{"formula": "tetragonal Hf₃TiO₈", "sg": "I4̄2m, no. 121", "xc": "MACE-MPA-0 (machine-learned potential)", "volume [Å³/atom]": 11.1}
{"formula": "orthorhombic FeS₂", "xc": "DFT-PBE", "volume [Å³/atom]": 13.6, "experimental value": "volume 13.61 Å³/atom (diffraction)"}
{"formula": "rhombohedral PtIr", "sg": "R3̄m, no. 166", "xc": "DFT-PBEsol", "volume [Å³/atom]": 14.5}
{"formula": "monoclinic Cd₄S₃Se", "sg": "Cm, no. 8", "xc": "PBE+D3", "volume [Å³/atom]": 26.2}
{"formula": "orthorhombic TiTaSiGe", "sg": "Pmmn, no. 59", "xc": "MACE-MPA-0 (machine-learned potential)", "volume [Å³/atom]": 15.9}
{"formula": "matlockite-type SmOCl", "xc": "DFT-PBEsol", "volume [Å³/atom]": 17.2, "experimental value": "volume 17.76 Å³/atom (diffraction)"}
{"formula": "trigonal Al₃Ga₃Sb₂As₄", "sg": "P3m1, no. 156", "xc": "PET-OMAD-S (machine-learned potential)", "volume [Å³/atom]": 24.8}
{"formula": "orthorhombic Li₂TaNbO₆", "sg": "Amm2, no. 38", "xc": "MACE-MPA-0 (machine-learned potential)", "volume [Å³/atom]": 14.7}